Computed values

## I3 Mg3 P1 (space group Pm, no. 6)
PET-MAD-S 1.6+D3(BJ) (machine-learned potential) results
remark: without LO-TO splitting
highest zone-center phonon frequency: 410 cm-1

## Nb1 P2 Sb2 Ti3 (space group P3m1, no. 156), +1.5% uniaxial strain along [0001]
DFT (PBEsol) results
remark: without LO-TO splitting
highest zone-center phonon frequency: 429 cm-1

## Nb5 Ni1 (space group Cmmm, no. 65), +2% biaxial strain in the (001) plane, other dimensions held
DFT (r2SCAN) results
remark: without LO-TO splitting
highest zone-center phonon frequency: 234 cm-1

## Cu1 I2 Li4 N1 (space group Immm, no. 71)
DFT (PBEsol) results
remark: without LO-TO splitting
highest zone-center phonon frequency: 646 cm-1

## Al6 Mo1 V1 (space group P4/mmm, no. 123)
hybrid DFT (HSE06) results
remark: without LO-TO splitting
highest zone-center phonon frequency: 398 cm-1

## Ag1 Cu1 Ge1 Te4 Zn1 (space group I-4, no. 82)
hybrid DFT (HSE06) results
remark: without LO-TO splitting
highest zone-center phonon frequency: 231 cm-1

## zinc-blende gallium mononitride (space group F-43m, no. 216), +2.25% uniaxial strain along [111]
DFT (PBEsol) results
remark: without LO-TO splitting
highest zone-center phonon frequency: 531 cm-1
experimental value: unstrained GaN (F-43m): highest zone-centre phonon = 552 cm⁻¹

## In2 O5 Sr2 (space group I-42m, no. 121)
r2SCAN+D4 results
remark: without LO-TO splitting
highest zone-center phonon frequency: 669 cm-1

## Au2 Ge2 Sc1 Y1 (space group P3m1, no. 156), +0.8% biaxial strain in the (0001) plane
DFT (r2SCAN) results
remark: without LO-TO splitting
highest zone-center phonon frequency: 232 cm-1

## Ge2 Ti2 V1 Zr1 (space group P-4m2, no. 115), -1.5% biaxial strain in the (001) plane
DFT (PBEsol) results
remark: without LO-TO splitting
highest zone-center phonon frequency: 331 cm-1

## Al4 Cu1 Mg1 (space group C2/m, no. 12)
hybrid DFT (HSE06) results
remark: without LO-TO splitting
highest zone-center phonon frequency: 344 cm-1

## C2 Cd1 N2 Se2 (space group C2/c, no. 15)
DFT (r2SCAN) results
remark: without LO-TO splitting
highest zone-center phonon frequency: 2083 cm-1